DFT results

r2SCAN+U+rVV10 predicts that CaFeF5 (C2/c) has a density of 3.16 g/cm^3 and a decomposition energy (negative if stable) of 28 meV atom⁻¹. Experimentally, CaFeF5 (P21/c) has a density of 3.22 g/cm³. r2SCAN+U predicts that iron oxyfluoride (Ama2) has a volume of 11.1 A^3/atom. r2SCAN+rVV10 predicts that Ta5NiGa3 (P63/mcm) has a net magnetic moment μ of 0.00 μB/atom. r²SCAN predicts that KFe2N2 (I4/mmm) has a heat of formation of -0.15 eV atom⁻¹. HSEsol predicts that CsHgSe (Cm) has a theoretical minimum direct energy gap of 2.94 eV, a theoretical SOC-corrected band gap of 2.61 eV, a density of 5.48 g/cm^3 and a decomposition energy (negative if stable) of 76 meV atom⁻¹. r²SCAN gives LuMgBC2 (Cm) a volume of 12.9 A^3/atom. optB86b-vdW predicts that PbSn2IF5 (Cm) has a volume of 20.0 A^3/atom. PBE gives Hf4OsCu3 (P4/mmm) a density of 13.23 g/cm^3, a decomposition energy (negative if stable) of 36 meV atom⁻¹, a cohesive energy Ec of 5.84 eV atom⁻¹ and a DOS at EF of 0.85 per eV per atom. PBEsol predicts that RhO(OH) (Pmn21) has a volume of 8.1 A^3/atom. r²SCAN gives KCdP (P-6m2) a net magnetic moment μ of 0.00 μB/atom. r2SCAN+U gives brannerite-type CdV2O6 (C2/m) a theoretical band gap of 2.59 eV. PBE gives ThCoSbAs (P4/nmm) a maximum on-site magnetic moment of 1.05 μ_B, a net magnetization of 0.00 T, a magnitude of the spin polarization at the Fermi level of 0.0 % and an energy of the lowest non-ferromagnetic order relative to the ferromagnetic state of -1 meV per magnetic atom. r2SCAN+rVV10 predicts that KNaSi8 (P2/m) has a modulus of elasticity in shear of 18 GPa and a Young's modulus of 46 GPa. r2SCAN+rVV10 gives Eu2BS3Br (Cc) a heat of formation of -1.66 eV atom⁻¹. r2SCAN+rVV10 gives TlLuZr3S8 (P-3m1) a bulk elastic modulus of 27 GPa. r2SCAN+rVV10 predicts that Cs2SrICl3 (Pbcm) has a volume of 40.9 A^3/atom. r2SCAN+rVV10 predicts that gadolinium borate (Pnma) (remark: the magnetic order is undecided) has a maximum on-site magnetic moment of 6.87 μ_B, a net magnetization of 0.00 T and an energy of the lowest non-ferromagnetic order relative to the ferromagnetic state of 0.0 meV per magnetic atom. When GdBO3 (C2/c) is measured, the saturation moment per atom is 1.32 μB (powder, 2 K, magnetisation saturated in 9 T). PBE predicts that RbUS2 (R-3m) has a volume of 27.9 A^3/atom. r2SCAN+rVV10 predicts that RbKSnS2 (Pnma) has a density of 3.21 g/cm^3 and a cohesive energy Ec of 3.39 eV atom⁻¹. r2SCAN0 gives K2Te (Fm-3m) a net magnetic moment μ of 0.00 μB/atom. r²SCAN gives Li5Mn2BiN2 (Cmcm) a density of 4.12 g/cm^3, a decomposition energy (negative if stable) of 218 meV atom⁻¹, a cohesive energy Ec of 3.01 eV atom⁻¹ and a DOS at EF of 0.12 per eV per atom. r2SCAN linear response predicts that Ni7O8 (Fm-3m) (transition: Néel) has a θCW (linear response) of -500 K, an energy width of the spin-wave dispersion from a linear-response (LR) calculation of 175 meV and a spin-wave speed c from linear-response exchange parameters of 58.5 km/s. r²SCAN predicts that ZrMoP (P-62m) has a volume of 16.0 A^3/atom. r²SCAN predicts that Cs3CrO4F (I4/mcm) has a theoretical band gap of 3.38 eV. r2SCAN+rVV10 gives rhombohedral chromium(III) chloride a theoretical band gap of the free-standing monolayer of 2.60 eV. HSE06 gives copper molybdate-III a theoretical minimum direct energy gap of 3.37 eV. r2SCAN+rVV10 gives Na2CuAs (P63/mmc) a theoretical band gap of 0.00 eV. r²SCAN gives zinc metaphosphate (I-42m) (spin polarisation off) a volume of 18.6 A^3/atom. In the lab, ZnP2O6 (C2/c) shows a volume of 11.31 Å³/atom (diffraction). r²SCAN gives Yb2Zn3Ge3 (C2/m) a heat of formation of -0.54 eV atom⁻¹. HSE06 predicts that Ce3Y4O12 (R3) has a theoretical band gap of 3.87 eV. r²SCAN gives Mn2CrHf2N5 (C2/m) a volume of 10.8 A^3/atom. HSEsol predicts that CsNbCl6 (C2/c) has a volume of 29.3 A^3/atom.